crystal & space group & case & method & remark & result & observed \\
\hline
Y2BiTe & R-3m & (11-20) surface, 10.9 Å film & LDA & - & work function 3.54 eV & - \\
CsK$_{2}$O$_{8}$P$_{2}$Sc & P$\bar{3}$m1 & K-site Ca (CaK), 1/4 substitution & HSE06 & doubtful & total spin magnetic moment of the cell 1 Bohr magnetons & - \\
Al$_{2}$Cr$_{2}$V$_{3}$ (11$\bar{2}$0) & R$\bar{3}$m & 10.5 Å thick & r2SCAN & doubtful & surface energy per unit area 2.28 J/m^2 & - \\
BaLi$_{2}$SiTe$_{4}$ & I$\bar{4}$2m & neutral Li-on-Si antisite (LiSi), 32 atoms per supercell & vdW-DF-cx & doubtful: the moment doesn't fit the electron count, so bands are partly filled on this k-mesh & total spin magnetic moment of the cell 1.717 Bohr magnetons; max. atomic spin moment m$_{s}$ 0.235 Bohr magnetons & - \\
FeB & Cmcm & Co substituting for Fe, 1 in 12 & AM05 & doubtful: the result may owe much to the strain of another method's geometry & total spin magnetic moment of the cell 16.3 Bohr magnetons; max. atomic spin moment m$_{s}$ 1.554 Bohr magnetons & - \\
CaFeMnSi$_{2}$ (100) & I$\bar{4}$m2 & 7.7 Å thick & HSE06 & doubtful: it includes the strain energy of another functional's geometry & surface energy per unit area 1.24 J/m^2 & - \\
CoPdRu$_{2}$Si$_{6}$W$_{2}$ & Fmm2 & - & OFR2 & doubtful: it includes the strain energy of another functional's geometry & mixing energy relative to WRuCoSi$_{3}$ and WRuPdSi$_{3}$ in the Pmm2 structure -10.65 meV per atom & - \\
ordered GeS$_{0.4}$Se$_{0.4}$Te$_{0.2}$ & Cm & neutral Ge vacancy (VGe) (next to 1 S, 3 Se and 2 Te), 30 atoms per supercell & PBEsol & - & mean outward NN displacement Δr around the defect 0.003 angstrom; maximum host-atom displacement 0.271 angstrom & - \\
Ir3Zn2 & R-3m & (10-11) surface, 7.1 Å film & PBEsol & - & work function 4.95 eV & - \\
GaPt$_{4}$Sc$_{5}$ (110) & P4/mmm & 9.3 Å thick & HSE06 & - & density of states within about 0.2 eV of the Fermi energy 0.337 states/eV per atom & - \\
BiKSSe & R3m & neutral S-on-Se antisite (SSe), 28-atom supercell, elemental reference states & LDA & doubtful: it includes the strain energy of another functional's geometry & formation enthalpy -0.12 eV & - \\
Al$_{4}$As$_{3}$B$_{2}$Sb$_{3}$ & Cm & Sb-site Bi (BiSb) (site 2 of 3), 1/9 substitution & r2SCAN+D3(BJ)-ATM & - & energy of substitution 0.79 eV & - \\
Mn3Fe2Ge3 & Fmmm & - & PBEsol & - & mixing energy relative to Mn$_{5}$Ge$_{3}$ and Fe$_{5}$Ge$_{3}$ in the Im$\bar{3}$m structure -28.48 meV per atom; shear modulus (VRH average) 112.6 GPa; Young's modulus (Voigt–Reuss–Hill average) 289.8 GPa; highest Gamma-point phonon wavenumber of the calculated cell 325.9 cm⁻¹; Voigt-Reuss-Hill Poisson ratio ν$_{VRH}$ 0.287; v$_{L}$ (polycrystal) 6.471 km/s & - \\
CsHSe & - & (100) film, about 10 Å thick (on the ordered crystal's own axes), with Rb for the outermost Cs & PBEsol & - & ionization potential 4.25 eV & - \\
CaCsF$_{2}$H & P4/mmm & Cs-site Ba (BaCs), 1/8 substitution & HSE06 & doubtful & total spin magnetic moment of the cell 0.250 Bohr magnetons; max. atomic spin moment m$_{s}$ 0.015 Bohr magnetons & - \\
CoGaIrSc (110) & F$\bar{4}$3m & 6.4 Å thick & HSE06 & doubtful: it includes the strain energy of another functional's geometry & surface energy per unit area 2.12 J/m^2 & - \\
Co$_{5}$Sn$_{7}$ & I4mm & Co-site Fe (FeCo) (9-fold site), 1/15 substitution & r2SCAN+rVV10 & - & energy of substitution 0.82 eV & - \\
SrZnO2 & P3121 & - & LDA & - & mean atomic volume 14.5 A^3/atom & SrZnO2 (Pnma): volume 13.90 Å³/atom (diffraction) \\
Ca$_{2}$InPt$_{2}$ (100) & C2/c & 9.7 Å thick & r2SCAN & - & density of states within about 0.2 eV of the Fermi energy 0.485 states/eV per atom & - \\
CuH$_{2}$K & I$\bar{4}$2d & neutral Cu vacancy (VCu), 32-atom supercell, elemental reference states & HSE06 & doubtful: it includes the strain energy of another functional's geometry & formation enthalpy 1.96 eV & - \\
Bi$_{2}$CuTi$_{4}$ (101) & I4/mcm & 4.4 Å thick & PBEsol & - & work function 4.21 eV & - \\
MoNb$_{3}$W$_{2}$ (110) & P4mm & 6.8 Å thick & HSE06 & - & density of states within about 0.2 eV of the Fermi energy 0.895 states/eV per atom & - \\
CuSb$_{2}$Sn & I$\bar{4}$2d & - & HSE06 & - & theoretical E$_{gap}$ 0.00 eV & - \\
ordered Cs$_{0.5}$Rb$_{0.5}$Na$_{2}$As$_{0.75}$P$_{0.25}$ & Fmm2 & - & r2SCAN & - & CBM effective mass 0.14 m₀ & - \\
Ga$_{2}$LaPdPt & P4/nmm & - & HSE12s & - & theoretical E$_{gap}$ 0.00 eV & - \\
BaCu2P4 & Fddd & - & HSE06 & - & density of states within about 0.4 eV of the Fermi energy 0.069 states/eV per atom & - \\
ordered Cd$_{0.875}$Zn$_{0.125}$S$_{0.25}$Se$_{0.75}$ & Pm & S-site As (AsS) (next to 3 Cd and 1 Zn), 1/4 substitution & r2SCAN+D3(BJ)-ATM & doubtful & total spin magnetic moment of the cell 0.351 Bohr magnetons; max. atomic spin moment m$_{s}$ 0.110 Bohr magnetons & - \\
CaLa$_{4}$Te$_{5}$ & I4/mmm & - & HSE06 & - & density of states within about 0.4 eV of the Fermi energy 0.455 states/eV per atom & - \\
InNTi$_{3}$ & Cmmm & N-site S (SN), 1/6 substitution & vdW-DF2 & doubtful: it includes the strain energy of another functional's geometry & energy of substitution 1.65 eV & - \\
GeBi4Te7 & P-3m1 & Y substituting for Bi (site 2 of 2), 1 in 16 & rVV10 & - & energy of substitution -2.72 eV & - \\
Ni$_{2}$PdSn$_{4}$ (110) & C2/m & 3.9 Å thick & HSE06 & - & work function 4.55 eV & - \\
K$_{2}$NaNbSe$_{4}$ & I$\bar{4}$2m & - & LDA & doubtful: it includes the strain energy of another functional's geometry & heat of formation -1.00 eV/atom & - \\